{"formula": "NiCo2FeSi8", "sg": "P4/mmm", "case": "at p = 4 GPa", "xc": "MACE-MPA-0 (machine-learned potential)", "atomic volume [A^3/atom]": 12.8}
{"formula": "ReO3-type AlF3", "case": "under uniaxial strain of +3% in the [001] direction", "xc": "DFT (PBEsol)", "low-frequency dielectric constant": 5.1, "experiment": "unstrained AlF3 (R-3c): static permittivity 6"}
{"formula": "InBiOTe", "sg": "P4/nmm", "case": "on the lattice of AgBiOTe", "xc": "DFT (PBEsol)", "calculated E_gap [eV]": 0.00}
{"formula": "FeV2B2", "sg": "Pmc21", "xc": "DFT (PBE)", "magnetic moment per atom [Bohr magnetons per atom]": 0.00}
{"formula": "Ru6ZrGe3Si3", "sg": "P-6m2", "xc": "DFT (PBE)", "atomic volume [A^3/atom]": 15.2}
{"formula": "Ag4Cr2O5", "sg": "Fddd", "xc": "DFT (r2SCAN)", "largest on-site spin moment [Bohr magnetons]": 2.760}
{"formula": "SnHgSeTe", "sg": "Ima2", "xc": "DFT (r2SCAN)", "E_form [eV per atom]": -0.13}
{"formula": "CdCl2", "sg": "R-3m", "xc": "r²SCAN+rVV10", "highest zone-center phonon frequency of the computed cell [1/cm]": 239.7}
{"formula": "ordered Sn0.5Si0.5O2", "sg": "P21", "xc": "DFT (PBE)", "unit cell dimension a [Å]": 5.295, "b lattice parameter [Å]": 4.869, "c-axis lattice parameter [Å]": 7.740, "ρ [g/cc]": 3.509, "nearest-neighbor distance averaged over all atoms [Å]": 1.745, "angle β between the conventional lattice vectors a and c [°]": 90.05}
{"formula": "LiNbO3-type SnMnO3", "case": "at p = 2.5 GPa", "xc": "CHGNet 0.3.0 (machine-learned potential)", "atomic volume [A^3/atom]": 12.1, "experiment": "SnMnO3 (R-3) at ambient pressure: volume 12.02 Å³/atom (diffraction)"}
{"formula": "HgPbSSe", "sg": "P3m1", "xc": "DFT (LDA)", "atomic volume [A^3/atom]": 31.4}
{"formula": "ordered Ge0.5Si0.5O2", "sg": "F-43m", "xc": "DFT (PBEsol)", "atomic volume [A^3/atom]": 18.8}
{"formula": "face-centered cubic Ti", "xc": "DFT (PBEsol)", "unit cell dimension a [Å]": 4.055, "ρ [g/cc]": 4.769, "nearest-neighbor distance averaged over all atoms [Å]": 2.867, "experiment": "Ti (fcc, Fm-3m): a = 4.02 Å (film, nanostructure, nanocrystalline, initial growth stage, ion-beam sputtered); Ti (hexagonal, P63/mmc): density 4.54 g/cm³"}
{"formula": "Ge2SbGaTe5", "sg": "P3m1", "case": "P3m1 chemical order, 20% hetero-pairs", "xc": "LDA (VWN)", "density of states N(E) averaged over approximately EF ± 0.4 eV [states/eV per atom]": 0.349}
{"formula": "TiNbN2", "sg": "P4/mmm", "xc": "DFT (PBEsol)", "B0 [GPa]": 318}
{"formula": "In2BN2As", "sg": "Imm2", "xc": "PET-MAD-S 1.6 (machine-learned potential)", "B0 [GPa]": 122}
{"formula": "SnCuNi2", "sg": "R3m", "case": "+1% (0001) biaxial strain", "xc": "DFT (PBEsol)", "unit cell dimension a [Å]": 4.203, "c-axis lattice parameter [Å]": 20.43, "ρ [g/cc]": 9.555, "nearest-neighbor distance averaged over all atoms [Å]": 2.544, "smallest first-neighbour distance of nickel [Å]": 2.528, "distance from Ni to its farthest first-shell neighbor [Å]": 2.954}
{"formula": "Ta", "sg": "Im-3m", "case": "at p = 20 GPa", "xc": "DFT (PBE)", "density of states N(E) averaged over approximately EF ± 0.2 eV [states/eV per atom]": 1.232, "Fermi-surface average of vF [10⁵ m/s]": 6.535, "polarization-averaged intraband plasma energy [eV]": 9.605, "orientation-averaged ρλ product [10⁻¹⁶ Ω m²]": 3.942, "experiment": "Ta (Im-3m) at ambient pressure: plasma energy 7.2 eV (295 K, Drude fit)"}
{"formula": "ScB3O6", "sg": "C2", "xc": "DFT (PBEsol)", "atomic volume [A^3/atom]": 11.6}
{"formula": "ordered RuGe0.25Si0.75", "sg": "R3", "case": "biaxially strained by +2% in the (0001) plane, cell otherwise fixed", "xc": "DFT (PBEsol)", "remark": "without LO-TO splitting", "top zone-centre optical mode [1/cm]": 412}
{"formula": "MoTaS2Se2", "sg": "P3m1", "case": "at p = 6 GPa", "xc": "PBE+D3(BJ)", "atomic volume [A^3/atom]": 17.7}
{"formula": "SnGeSe2", "case": "sheet, +1.2% biaxial strain in its plane", "xc": "DFT (LDA)", "electron affinity χ [eV]": 4.14}
{"formula": "Pb8S6SeTe", "sg": "R-3m", "case": "-1.5% uniaxial strain along [0001]", "xc": "SCAN", "effective mass of electrons [m₀]": 0.16}
{"formula": "CuZnS2", "sg": "P-4m2", "case": "+1% biaxial strain in the (110) plane", "xc": "SevenNet-l3i5 (machine-learned potential)", "strain energy Es [meV/atom]": 0.595, "mean in-plane normal stress in the tension-positive convention [GPa]": 0.508}